Simulation summary

According to PBEsol, alpha-NaS (space group P-62m) has a calculated band gap Eg of 0.76 eV.
At the B3LYP level, monoclinic Ba2SrTi3O9 (space group #6) (+2.4% (001) biaxial strain) shows a calculated band gap Eg of 3.65 eV.
According to HSEsol, tetragonal BAlP2 (space group #115) has a calculated band gap Eg of 1.24 eV.
According to GW (G₀W₀@PBE), cubic SrCl2 has a calculated band gap Eg of 7.63 eV. Measurements on it find a band gap of 7.5 eV (Cl K and L2).
At the WC level, cubic SiSn (space group #225) (+1.5% (001) biaxial strain) shows a calculated band gap Eg of 0.00 eV.
At the mBJ level, rhombohedral ScGaAl2O6 (space group #146) shows a calculated band gap Eg of 6.09 eV.
According to r²SCAN, tetragonal Cd4CCl4 (space group #139) has a calculated band gap Eg of 0.90 eV.
According to HSE06@PBE, orthorhombic CdSeO4 (space group #63) has a calculated band gap Eg of 3.54 eV.
According to PW91, cubic Cu2O (space group #224) has a calculated band gap Eg of 0.48 eV. In the lab, Cu2O (Pn-3m) shows a band gap of 2.2 eV (direct).
According to HSE06@PBE, hexagonal WMo3Te8 (space group #187) (uniaxial ε_[1-100] = +3%, ε⊥ = 0) has a calculated band gap Eg of 1.06 eV.
According to LDA, trigonal MoSeTe (space group #156) (P = 2 GPa) has a calculated band gap Eg of 0.00 eV.
At the PBE level, trigonal B2NP (space group #156) shows a calculated band gap Eg of 0.00 eV.
According to PBE, Sr2SbVO6 (space group Pm) has a calculated band gap Eg of 0.00 eV.
At the HSE06@PBE level, K2Li2OI2 (space group I4/mmm) shows a calculated band gap Eg of 4.30 eV.
At the PBEsol level, cubic SnSe (space group #221) shows a calculated band gap Eg of 0.00 eV. When SnSe (Pnma) is measured, the band gap is 0.9 eV (approximate).
At the PBEsol level, monoclinic WMoN2 (space group #12) (uniaxial strain ∥ [010]: +0.8%) shows a calculated band gap Eg of 0.00 eV.